Simulation summary

Compound; Symmetry; Case; Method; Result; expt.
In4ISe2S; Cm; at 1 GPa; rev-vdW-DF2; "lattice constant a 11.21 Å; lattice constant b 7.072 Å; lattice constant c 8.014 Å; density 5.705 g/cm³; mean distance to the nearest neighbour 2.820 Å; shortest distance from Se to its first shell of neighbours 2.672 Å"; -
orthorhombic silver sulphate; Fddd; -; PBE+D3(BJ); "lattice constant a 5.564 Å; lattice constant b 11.12 Å; lattice constant c 12.50 Å; density 5.354 g/cm³; mean distance to the nearest neighbour 1.739 Å"; a = 5.82 Å (oF56, on the paper's own axes), density = 5450 kg/m³ (302 K)
ordered ZnS0.5Te0.5; P-4m2; ε_biax = -2% in the (001) plane; PBE; "lattice constant a 4.039 Å; lattice constant c 5.924 Å; density 4.990 g/cm³; mean distance to the nearest neighbour 2.455 Å; shortest distance from Zn to its first shell of neighbours 2.402 Å; longest distance from Zn to its first shell of neighbours 2.615 Å"; -
Au2In3Sn; R3m; [1-100] axis strained uniaxially by +1%; PBEsol; "lattice constant a 4.671 Å; lattice constant c 22.75 Å; density 10.00 g/cm³; mean distance to the nearest neighbour 2.830 Å; shortest distance from In to its first shell of neighbours 2.814 Å; longest distance from In to its first shell of neighbours 2.882 Å"; -
AlB2N3; C2/m; -; r2SCAN+rVV10; "lattice constant a 13.72 Å; lattice constant b 2.661 Å; lattice constant c 8.120 Å; density 2.439 g/cm³; mean distance to the nearest neighbour 1.487 Å; β of the conventional cell 123.6 °"; -
MgNd2Cu2; P4/mbm; -; PBEsol; "lattice constant a 7.563 Å; lattice constant c 3.884 Å; density 6.576 g/cm³; mean distance to the nearest neighbour 2.807 Å; shortest distance from Nd to its first shell of neighbours 2.944 Å; longest distance from Nd to its first shell of neighbours 2.974 Å"; a = 7.783, c = 3.84 Å (diffraction)
SnPtSe4; -; atomically thin sheet; PBE; "lattice constant a 3.815 Å; lattice constant b 6.588 Å; mean distance to the nearest neighbour 2.571 Å; height between the outermost atoms 3.018 Å; shortest distance from Pt to its first shell of neighbours 2.540 Å; longest distance from Pt to its first shell of neighbours 2.542 Å"; -
ordered In0.5Al0.5Sb; P3m1; -; r2SCAN; "lattice constant a 4.487 Å; lattice constant c 7.402 Å; density 4.958 g/cm³; mean distance to the nearest neighbour 2.719 Å; shortest distance from Sb to its first shell of neighbours 2.681 Å; longest distance from Sb to its first shell of neighbours 2.839 Å"; -
ordered Zr0.5Ti0.5Si; Pmmm; -; r2SCAN; "lattice constant a 3.788 Å; lattice constant b 3.878 Å; lattice constant c 4.420 Å; density 4.994 g/cm³; mean distance to the nearest neighbour 2.711 Å; shortest distance from Ti to its first shell of neighbours 2.711 Å"; -
Ba3Al2Si2; Immm; +1.5% biaxial strain in the (100) plane; r2SCAN; "lattice constant a 4.288 Å; lattice constant b 5.218 Å; lattice constant c 20.25 Å; density 3.827 g/cm³; mean distance to the nearest neighbour 2.981 Å; shortest distance from Ba to its first shell of neighbours 3.530 Å"; Ba3Al2Si2 (Immm): a = 4.204, b = 5.081, c = 19.57 Å (diffraction, on the paper's own axes)
BaSrHf2O6; P4/mmm; at p = 9 GPa; r2SCAN; "lattice constant a 4.072 Å; lattice constant c 8.143 Å; density 8.339 g/cm³; mean distance to the nearest neighbour 2.196 Å; shortest distance from Hf to its first shell of neighbours 2.011 Å; longest distance from Hf to its first shell of neighbours 2.061 Å"; -
ordered W0.5Mo0.5N; P3m1; -; r2SCAN; "lattice constant a 2.848 Å; lattice constant c 23.02 Å; density 12.64 g/cm³; mean distance to the nearest neighbour 2.159 Å; shortest distance from N to its first shell of neighbours 2.125 Å; longest distance from N to its first shell of neighbours 2.259 Å"; -